Experiment gives InP (F-43m) a static permittivity of 12.56 (neither constant stress nor constant strain). When zinc-blende indium monophosphide (F4̄3m, #216) is calculated with revPBE+D3, the static permittivity is 13.4.

As measured, Y3Fe5O12 (Ia-3d) has a static permittivity of 15 (garnet, commercial microwave garnet). When yttrium iron garnet (Y₃Fe₅O₁₂) (Ia3̄d, #230) is calculated with r2SCAN, with HSE06's ε∞, the static permittivity is 17.5.

Experiment gives BiTaO4 (phase not stated) a static permittivity of 43.5 (ceramic, at microwave frequency). We ran r²SCAN on orthorhombic bismuth orthotantalate and found that its static permittivity is 57.4.

Measurements on BaGa2Si2O8 (phase not stated) find a static permittivity of 7.6 (ceramic, at microwave frequency). We ran GGA-PBEsol on BaGa₂Si₂O₈ (C2/c, #15) and found that its static permittivity is 8.5.

As measured, MgO (Fm-3m) has a static permittivity of 9.6 (cubic). When magnesium monoxide (MgO) (Fm3̄m, #225) is calculated with r2SCAN0, the static permittivity is 9.2.

In experiments on NiTa2O6 (P42/mnm), the static permittivity is 25 (ceramic, at microwave frequencies). When nickel tantalate (NiTa₂O₆) (P4₂/mnm, #136) is calculated with PBE+D3, the static permittivity is 32.4.

Experiment gives NaBrO3 (P213) a static permittivity of 5.7 (298 K, at 1 kHz, constant stress). When sodium bromate (NaBrO₃) (P2₁3, #198) is calculated with r2SCAN+D3, the static permittivity is 5.8.

Experiment gives BaCuB2O5 (C2) a static permittivity of 7.3 (ceramic, microwave frequency). We ran r2SCAN+rVV10, with HSE06's ε∞ on BaCuB₂O₅ (C2, #5) and found that its static permittivity is 7.2.

We ran PBE0 on beryllonite (sodium beryllium phosphate) and found that its static permittivity is 6.7.

Measurements on BiSbTeSe2 (alloy, R-3m) find a static permittivity of 200 (in the basal plane, Drude-Lorentz fit of far-infrared reflectivity). When BiSbTeSe₂ (R3m, #160) is calculated with r2SCAN+rVV10, the static permittivity is 76.5.

We ran DFT-LDA on magnesium gallium sulfide (MgGa₂S₄) (C2/c, #15) and found that its static permittivity is 10.1.

Experimentally, Bi2S3 (Pnma) has a static permittivity of 100 (single crystal). When bismuthinite (Bi2S3) (Pnma) is calculated with r2SCAN+D3, the static permittivity is 65.7.